Calculated properties

PBE gives ZrTa4C5 in #166 a cell parameter a of 3.195 Å and a cell parameter along the c axis of 39.18 Å.

PBE predicts that Si2CGe in P3m1 has a cell parameter a of 3.469 Å and a cell parameter along the c axis of 5.975 Å.

PBEsol gives a sheet of InCl a cell parameter a of 4.262 Å, a mean nearest-neighbor separation of 2.800 Å, a thickness between the outermost atoms of 3.454 Å and an average distance d_avg from Cl to the 5 nearest atoms of 3.027 Å.

r2SCAN predicts that the point defect K_Ba in CeMg2Si2-type BaPd2As2 (25% K) has a cell parameter a of 4.369 Å, a cell parameter along the c axis of 5.764 Å, a mean distance between the dopant and its 16 nearest neighbours of 3.538 Å and a lattice volume change on a per-atom basis of -1.109 %.

PBE gives Ni2Si in #62 a cell parameter a of 5.013 Å, a cell parameter along the b axis of 3.733 Å, a cell parameter along the c axis of 7.080 Å, a crystal density of 7.295 g/cm3, a mean nearest-neighbor separation of 2.324 Å and a min. internuclear distance of 2.312 Å. When Ni2Si (Pnma) is measured, a = 4.992 Å (orthorhombic Pnma, Pnma setting, diffraction, on the paper's own axes) and the density is 7.4 g/cm³ (300 K).

PBEsol gives LaPt4In in #216 a cell parameter a of 7.635 Å.

PBE predicts that BaSrTi2O6 in #38 has a cell parameter a of 3.957 Å, a cell parameter along the b axis of 7.919 Å and a cell parameter along the c axis of 8.254 Å.

r2SCAN gives the point defect Sb_S in MgBe4SSe4 in #44 (1 in 5) a cell parameter a of 3.716 Å, a cell parameter along the b axis of 3.692 Å, a cell parameter along the c axis of 27.04 Å, a mean distance between the dopant and its 4 nearest neighbours of 2.560 Å and a lattice volume change on a per-atom basis of 1.820 %.

PBEsol gives MnSb in #194 a cell parameter a of 4.008 Å, a cell parameter along the c axis of 5.490 Å, a crystal density of 7.683 g/cm3, a mean nearest-neighbor separation of 2.690 Å and a min. internuclear distance of 2.690 Å. Measurements on it find a = 4.128, c = 5.796 Å (NiAs type) and a density of 6.9 g/cm³.

PBE gives a two-dimensional structure of TiMoSe4 a cell parameter a of 3.374 Å, a cell parameter along the b axis of 5.936 Å, a mean nearest-neighbor separation of 2.549 Å, a thickness between the outermost atoms of 3.311 Å and an average distance d_avg from Se to the 3 nearest atoms of 2.565 Å.

PBEsol gives Zn substituting for In in zinc-blende InAs in F-43m (1 in 16) a cell parameter a of 6.045 Å, a mean distance between the dopant and its 4 nearest neighbours of 2.458 Å and a lattice volume change on a per-atom basis of -1.641 %.

r2SCAN gives the point defect Cs_Ba in BaFe2PAs in #107 (1 in 5) a cell parameter a of 3.834 Å, a cell parameter along the c axis of 12.91 Å, a mean distance between the dopant and its 22 nearest neighbours of 3.695 Å and a lattice volume change on a per-atom basis of 2.073 %.